Simulation summary

tetragonal As$_{4}$CdIn$_{2}$Si (I$\bar{4}$2m, No. 121)
functional: HSE06
calculated band gap: 0.93 eV

hexagonal RhY (P6$_{3}$/mmc, No. 194)
functional: r²SCAN+D3(BJ)
formation energy: -0.79 eV/atom
experiment: RhY (Pm-3m): formation enthalpy = -152 kJ/mol (298 K, high temperature calorimetry)

hexagonal CCaN$_{2}$ (P6$_{3}$/mmc, No. 194)
functional: PBEsol
volume: 14.3 Å³/atom
experiment: CCaN2 (R-3m): volume = 14.54 Å³/atom (diffraction)

cubic AgScYZn (F$\bar{4}$3m, No. 216)
functional: HSE06
density of states within about 0.2 eV of the Fermi level: 0.602 states/eV per atom
mean Fermi velocity: 5.494 10⁵ m/s

cubic CaF$_{6}$He$_{2}$Hf (Fm$\bar{3}$m, No. 225)
functional: PET-MAD-S 1.6 (machine-learned potential)
volume: 15.7 Å³/atom

tetragonal AlCsO$_{2}$ (I4$_{1}$/amd, No. 141)
functional: HSE06
volume: 16.8 Å³/atom
experiment: AlCsO2 (Fd-3m): volume = 16.60 Å³/atom (diffraction)

rhombohedral AuPSr$_{2}$ (R3m, No. 160)
functional: PET-OMAD-S (machine-learned potential)
remark: without LO-TO splitting
highest zone-center phonon frequency: 218 cm-1

SrZrO3 (R-3c)
functional: PBEsol
lowest optical phonon at the zone centre (negative if imaginary): -47.38 cm⁻¹